First-principles data

Q: What does r2SCAN+U give for Ba₃Co₂O₈ (R3̄m, No. 166)?
A: The linear pressure coefficient of Eg is -5.4 meV/GPa, the theoretical band gap volume deformation potential is 0.42 eV, the theoretical V(∂Eg^dir/∂V) is 0.44 eV and the bulk modulus (K) is 77.7 GPa.

Q: What does HSE06 give for C₈H₂I₃NO₄Pb (P3₁, No. 144)?
A: The theoretical smallest direct gap is 3.25 eV, the theoretical energy gap including spin-orbit interaction is 3.23 eV and the theoretical minimum vertical band gap in the presence of SOC is 3.23 eV.

Task: estimate the r2SCAN result for K₂PaOsO₆ (Fm3̄m, No. 225).
Answer: ΔE_hull 0.0 meV atom⁻¹, cohesion energy 5.75 eV/atom, ρ 7.02 g cm⁻³ and energy of formation including the spin-orbit interaction -2.444 eV/atom

Q: What does r2SCAN+rVV10 shifted to the HSE06 gap give for KTlSn₂Br₆ (R3, No. 146)?
A: The photon energy hν at the 1 per micron onset of direct absorption is 3.25 eV, the theoretical E_onset − Eg is 0.02 eV, the photon energy hν at the 10 per micron onset of direct absorption is 3.46 eV, the direct contribution to the absorption coefficient at 589 nm is 0.00 per μm and the maximum theoretical PV efficiency for a 0.5-micrometer-thick absorber (direct absorption only) is 2.5 %.

Task: estimate the r2SCAN+rVV10 result for 2H-VSe₂.
Answer: K0 42 GPa
Experimentally, VSe2 (1T trigonal, P-3m1) has a bulk modulus of 46.5 GPa (300 K, high-pressure powder x-ray diffraction).

Q: What does r2SCAN give for Cu₆AuAl₂ (P1̄, No. 2)?
A: The electronic density of states N(EF) with SO coupling is 0.27 per eV per atom.

Task: estimate the r2SCAN result for Mg₄AgIn₃ (P4/mmm, No. 123).
Answer: number of electrons in occupied 4d states per Ag atom 9.9, DOS-weighted average of E − EF over occupied Ag 4d states -5.57 eV, number of electrons in occupied 5s states per In atom 1.5, DOS-weighted average of E − EF over occupied In 5s states -5.41 eV, number of electrons in occupied 5p states per In atom 2.8 and DOS-weighted average of E − EF over occupied In 5p states -3.00 eV

Task: estimate the r2SCAN+U result for GaCrWO₆ (P4₂nm, No. 102).
Answer: ΔE_hull 17 meV atom⁻¹ and ρ 7.14 g cm⁻³